ZrSn3S7Se in Pm was studied in MACE-MPA-0+D3(BJ) (machine-learned potential), where its volume equals 22.6 Å³/atom.
HfZr2Ni3Ga3 in Amm2 was studied in PET-OMat-S (machine-learned potential), where its volume equals 15.7 Å³/atom.
Within DFT (r2SCAN), GaAl2AsSb2 in I-4m2 is found to have a volume of 27.0 Å³/atom.
MgHg2S3 in Cmc21 was studied in DFT (PBEsol), where its volume equals 24.4 Å³/atom.
Within optB88-vdW, Ta2RhCo in Pmmm is found to have a volume of 15.0 Å³/atom.
CaYS2 in C2/m was studied in WC, where its volume equals 21.2 Å³/atom.
Ca2Li8As3P in Pm was studied in DFT (PBEsol), where its volume equals 17.4 Å³/atom.
AmCl3 in P63/m was studied in DFT (PBEsol), where its volume equals 23.9 Å³/atom. In the lab, it shows a volume of 24.86 Å³/atom (diffraction).
Sn3SiO8 in P2/m was studied in vdW-DF3-opt1, where its volume equals 11.2 Å³/atom.
VMoSi4 in Cmme was studied in BEEF-vdW, where its volume equals 13.2 Å³/atom.
Within DFT (PBEsol), CsRbK2Lu4P4O2 in Amm2 is found to have a volume of 24.7 Å³/atom.
ZrTi2Pt2NiGe3 in Cm was studied in hybrid DFT (HSE06), where its volume equals 17.2 Å³/atom.
Within DFT (r2SCAN), MgCo4Sn6 in I-42m is found to have a volume of 18.4 Å³/atom.
NbW2Mo8 in C2/m was studied in DFT (PBEsol), where its volume equals 15.6 Å³/atom.
IrCo2Cu2Al5 in C2/m was studied in DFT (r2SCAN), where its volume equals 13.4 Å³/atom.
RhAl2 in I4/mmm was studied in BEEF-vdW, where its volume equals 14.3 Å³/atom.
Within PET-OMAD-S (machine-learned potential), SrY3In2 in Pmc21 is found to have a volume of 29.0 Å³/atom.
Zr8CN2 in C2/m was studied in DFT (PBEsol), where its volume equals 17.4 Å³/atom.
AtBr2Cl in Cmc21 was studied in SCAN+rVV10, where its volume equals 33.3 Å³/atom.
AgAlO2 in P63/mmc was studied in DFT (r2SCAN), where its volume equals 11.0 Å³/atom. When it is measured, the volume is 11.09 Å³/atom (diffraction).
K3H2F in Immm was studied in r2SCAN+rVV10, where its volume equals 20.5 Å³/atom.
Within DFT-LDA, LaAt3 in Cmcm is found to have a volume of 40.3 Å³/atom.
SbGaO3 in Cm was studied in DFT (PBEsol), where its volume equals 12.9 Å³/atom.
BaSr2Si3O9 in R3m was studied in SevenNet-l3i5+D3(BJ) (machine-learned potential), where its volume equals 11.1 Å³/atom.
WPt5Cu4 in P4/mmm was studied in DFT (r2SCAN), where its volume equals 13.8 Å³/atom.
Cu2CdSiSSe3 in Cm was studied in hybrid DFT (HSE06), where its volume equals 21.8 Å³/atom.
MgHg3O2S2 in C2 was studied in DFT (r2SCAN), where its volume equals 20.1 Å³/atom.
Within MACE-MPA-0 (machine-learned potential), Sc5SiSeS4 in C2/m is found to have a volume of 20.1 Å³/atom.
Within PET-OMat-S (machine-learned potential), Y2RhAl4Ge2 in I4/mmm is found to have a volume of 19.3 Å³/atom.
ZrSn3Se8 in P2/m was studied in HSE06+D3, where its volume equals 26.6 Å³/atom.
Within MACE-MPA-0 (machine-learned potential), Ba2Ca2Sn2AsP3 in Cm is found to have a volume of 29.2 Å³/atom.
Pb4Sn4Se2TeS5 in Immm was studied in DFT (PBEsol), where its volume equals 26.3 Å³/atom.